Formula  Symmetry  Case  measured  Functional  Remark  Result
orthorhombic Ti₃ZrC₃  Cmcm, No. 63  -  -  DFT-r2SCAN  -  θD from the mean sound velocity 730.9 K
orthorhombic Fe₂PdAl₂B₂  Cmmm, No. 65  -  -  DFT-PBEsol  -  lattice parameter along the a axis 2.876 Å; unit cell dimension b 17.90 Å; unit cell dimension c 2.815 Å; mass per unit volume 6.729 g/cm^3; average distance from each atom to its closest neighbor 2.129 Å; d_min(Pd–first shell) 2.632 Å
Co3Ni3Cu  Cm  -  -  DFT-r2SCAN  -  density of electronic states g(E) within roughly 0.2 eV on either side of the Fermi level 0.886 states/eV per atom; spin polarisation in the vicinity of the Fermi level -68.34 %; largest local magnetic moment (spin contribution) 1.976 Bohr magnetons
Sc2BiSe  R3m  -  -  LDA (VWN)  -  density of electronic states g(E) within roughly 0.2 eV on either side of the Fermi level 0.675 states/eV per atom; mean Fermi velocity ⟨vF⟩ 3.006 10⁵ m/s
rhombohedral LiCoC₂O₆  R-3, No. 148  -  -  rMS-RPBEl  doubtful: it includes the strain energy of another functional's geometry  formation energy per atom -1.3 eV atom⁻¹
cubic YSi₂  Fm-3m, No. 225  -  -  N12  -  density of electronic states g(E) within roughly 0.2 eV on either side of the Fermi level 0.523 states/eV per atom; mean Fermi velocity ⟨vF⟩ 7.716 10⁵ m/s; ΔE relative to I41/amd 995.6 meV atom⁻¹
tetragonal Bi₅CN₄  I4/m, No. 87  -  -  PET-OMAD-S (machine-learned potential)  -  C11 37.28 GPa; C12 31.00 GPa; C13 68.35 GPa; C33 173.9 GPa; C44 45.72 GPa
Pb5MgSe3Te3  P3m1  -  -  LAK  -  calculated lowest direct band-gap energy E_dir 1.262 eV
C4H16Cl4FeN2  P21/c  at 1 GPa  C4H16Cl4FeN2 (P21/c) at ambient pressure: volume = 11.92 Å³/atom (173 K, diffraction)  rVV10  -  mean atomic volume 10 Å3/atom
orthorhombic Sb₂O₃  Cmcm, No. 63  -  Sb2O3 (Fd-3m): volume = 17.17 Å³/atom (diffraction)  optB88-vdW  doubtful: it relaxed to a cell whose proportions differ from the given one's by over 8%  mean atomic volume 18 Å3/atom
La4PtO8  Cmmm  -  -  DFT-PBEsol  -  mean atomic volume 14 Å3/atom
BeGa2Te4  I-4  +2% biaxial strain in the (001) plane  -  DFT-HSE06  doubtful  electron effective mass 0.46 m_e
tetragonal O  P4₂/mnm, No. 136  at p = 6 GPa  -  rev-vdW-DF2  -  mean atomic volume 12 Å3/atom
rhombohedral CoPtNi₅  R3m, No. 160  -  -  DFT-r2SCAN  -  density of electronic states g(E) within roughly 0.2 eV on either side of the Fermi level 0.972 states/eV per atom; spin polarisation in the vicinity of the Fermi level -71.30 %; largest local magnetic moment (spin contribution) 2.022 Bohr magnetons
BaBiO3  Pm-3m  at 6 GPa  -  DFT-r2SCAN  -  reflectivity at 589 nm 0.222 %; refractive index at a wavelength of 589 nm 1.005; k (589 nm) 0.094; refractive index at a wavelength of 193 nm 2.309; k (193 nm) 0.807
rocksalt SnTe  Fm-3m, No. 225  +1% uniaxial strain parallel to [111]  unstrained SnTe (Fm-3m): volume = 31.55 Å³/atom (diffraction)  vdW-DF-cx  -  mean atomic volume 32 Å3/atom
WS₂  -  2D sheet  -  GFN1-xTB (tight binding)  -  lowest optical-branch frequency at the BZ center (negative for an imaginary mode) 308.4 1/cm
tetragonal ordered Mg₀.₅Hg₀.₅GeP₂  I-4, No. 82  +1.2% uniaxial strain parallel to [001]  -  DFT-HSE06  -  threshold energy for strong absorption (10 per micrometer) 2.665 eV; reflectivity at 589 nm 31.83 %; refractive index at a wavelength of 589 nm 3.583; k (589 nm) 0.149; refractive index at a wavelength of 193 nm 1.973; k (193 nm) 2.553
monoclinic Pb₂Ge₃HgTe₆  C2/m, No. 12  lattice fixed to that of Pb₂Sn₃HgTe₆  -  DFT-HSE06  -  calculated bandgap energy 0.0 eV
SrMg5Se6  C2/m  -  -  PET-OMat-S (machine-learned potential)  -  mean atomic volume 23 Å3/atom
monoclinic C₃₄H₁₆  P2₁/c, No. 14  ε_biax = -2.25% in the (001) plane, all other strains zero  -  r²SCAN+rVV10  -  electron effective mass 1.10 m_e
tetragonal Ta₂P  I4/mcm, No. 140  -  -  DFT-PBEsol  -  calculated bandgap energy 0.0 eV
RhCuF6  C2/m  C2/m order with 33% unlike pairs  -  rVV10  -  total magnetic moment per atom 0.2 μB/atom
Cs2MnF5  P4/mmm  +1% biaxial strain in the (001) plane  -  DFT-PBEsol  not the ground state  ε⊥ (normal to the (001) plane) -0.459 %